{"formula": "Rb2Fe3U2O10", "sg": "P1", "xc": "r²SCAN+U", "calculated direct band gap [eV]": 1.91}
{"formula": "BeP₄SiSr₃", "sg": "C2", "xc": "HSE06", "calculated direct band gap [eV]": 1.77}
{"formula": "lithium metaborate", "sg": "C2", "xc": "r²SCANh", "calculated direct band gap [eV]": 7.08, "crystal density [g/cm³]": 2.24, "decomposition energy (negative if stable) [meV atom⁻¹]": 65, "experiment": "LiBO2 (P21/c): optical gap = 7.56 eV (vacuum-UV transmission cutoff); LiBO2 (phase not stated): density = 2.18 g/cm³ (298 K, monoclinic)"}
{"formula": "CoMnSe₂", "sg": "I4̄2d", "xc": "HSE06", "calculated direct band gap [eV]": 2.67}
{"formula": "skutterudite CoAs3", "sg": "Im-3", "xc": "HSE06", "calculated direct band gap [eV]": 0.66, "experiment": "band gap = 0.18 eV (skutterudite, polycrystal, hot-pressed, thermal gap from resistivity)"}
{"formula": "Au₃Cl₆Sc", "sg": "C2/m", "xc": "HSE06", "calculated direct band gap [eV]": 3.02}
{"formula": "CrF₃Fe₂O₃", "sg": "P1̄", "xc": "r²SCAN+U", "calculated direct band gap [eV]": 1.95}
{"formula": "CsAu2Sb", "sg": "R-3m", "xc": "HSE06", "calculated direct band gap [eV]": 2.11}
{"formula": "BiF₂OTl", "sg": "P4/nmm", "xc": "r2SCAN", "calculated direct band gap [eV]": 3.38}
{"formula": "AsMgPZn₂", "sg": "P3m1", "xc": "r²SCANh", "calculated direct band gap [eV]": 1.86, "crystal density [g/cm³]": 4.78, "decomposition energy (negative if stable) [meV atom⁻¹]": 6}
{"formula": "Ba₂ClCuO₂", "sg": "R3̄m", "xc": "r²SCANh", "calculated direct band gap [eV]": 3.50, "crystal density [g/cm³]": 4.50, "decomposition energy (negative if stable) [meV atom⁻¹]": -51}
{"formula": "rock-salt zinc oxide", "xc": "r²SCANh", "calculated direct band gap [eV]": 3.92, "crystal density [g/cm³]": 7.01, "decomposition energy (negative if stable) [meV atom⁻¹]": 100, "experiment": "density = 6.91 g/cm³ (rock salt); ZnO (P63mc): band gap = 3.4 eV (298 K)"}
{"formula": "RaSSe₂Sn", "sg": "Pnma", "xc": "HSE06", "calculated direct band gap [eV]": 1.42}
{"formula": "cobaltite (cobalt sulfarsenide)", "xc": "HSE06", "calculated direct band gap [eV]": 2.11}
{"formula": "lead chloride", "sg": "Fm3̄m", "xc": "HSE06", "calculated direct band gap [eV]": 5.04, "crystal density [g/cm³]": 5.34, "decomposition energy (negative if stable) [meV atom⁻¹]": 5, "experiment": "PbCl2 (Pnma): density = 5.85 g/cm³ (293 K); PbCl2 (orthorhombic, Pnma): band gap = 4.88 eV (298 K)"}
{"formula": "HfHgS₄Tl₂", "sg": "I4̄2m", "xc": "HSE06", "calculated direct band gap [eV]": 2.17}
{"formula": "KS₂Tl", "sg": "I4̄m2", "xc": "HSEsol", "calculated direct band gap [eV]": 1.81, "crystal density [g/cm³]": 4.87, "decomposition energy (negative if stable) [meV atom⁻¹]": 30}
{"formula": "BO₃Tl", "sg": "C2/c", "xc": "r²SCANh", "calculated direct band gap [eV]": 2.47, "calculated band gap including spin-orbit coupling [eV]": 2.42, "crystal density [g/cm³]": 8.12, "decomposition energy (negative if stable) [meV atom⁻¹]": 77}
{"formula": "Ba₂Cl₆Yb", "sg": "P3̄m1", "xc": "HSE06", "calculated direct band gap [eV]": 3.52}
{"formula": "wurtzite-derived Mg₂N₃P", "xc": "HSE06", "calculated direct band gap [eV]": 5.80, "crystal density [g/cm³]": 3.13}
{"formula": "ordered Cs₀.₅Li₁.₅CdSe₂", "sg": "P3̄m1", "xc": "HSE06", "calculated direct band gap [eV]": 2.14}
{"formula": "B₆Ba₃O₁₆Si₂", "sg": "P1̄", "xc": "r2SCAN", "calculated direct band gap [eV]": 6.35}
{"formula": "holmium(III) sulfide", "sg": "R3̄", "xc": "HSE06", "remark": "4f levels left out", "calculated direct band gap [eV]": 3.50, "experiment": "Ho2S3 (monoclinic, P21/m): band gap = 2.58 eV"}
{"formula": "NaLiTeO4", "sg": "P2/c", "xc": "HSE06", "calculated direct band gap [eV]": 3.93}